{"compound": "M-type lutetium tantalate", "space_group": "C2/c, no. 15", "method": "r²SCAN", "energy of formation [eV/atom]": -3.52}
{"compound": "monoclinic ordered Hf0.5Zr0.5V5", "space_group": "C2/m, no. 12", "system": "biaxially strained by +1.6% in the (001) plane", "method": "r²SCAN", "remark": "doubtful", "energy relative to the unstrained cell [meV/atom]": 3.163}
{"compound": "rhombohedral TaNbMoP3 (tantalum niobium molybdenum phosphide)", "space_group": "R3, no. 146", "method": "PET-OMAD-S (machine-learned potential)", "volume [Å³/atom]": 15.0}
{"compound": "monoclinic Ga2Ag2SSe3", "space_group": "C2, no. 5", "system": "biaxially strained by +0.8% in the (001) plane", "method": "DD-r2SCANH", "calculated band gap [eV]": 1.77}
{"compound": "tetragonal Sr4SnS5 (strontium tin sulfide)", "space_group": "I4/mmm, no. 139", "method": "r²SCAN", "energy of formation [eV/atom]": -2.07}
{"compound": "rhombohedral B7P2As3Sb2", "space_group": "R3m, no. 160", "system": "biaxially strained by +1.2% in the (11-20) plane", "method": "PBEsol", "calculated smallest direct gap [eV]": 1.178}
{"compound": "FrCsPb2F6", "space_group": "Fm-3m", "system": "-2.4% biaxial strain in the (111) plane, other dimensions held", "method": "HSE06", "remark": "without LO-TO splitting", "top optical phonon [cm-1]": 446}
{"compound": "half-Heusler CdNaAs", "method": "r2SCAN+D3(BJ)", "volume [Å³/atom]": 22.9, "measured": "CdNaAs (Pnma): volume 22.71 Å³/atom (diffraction)"}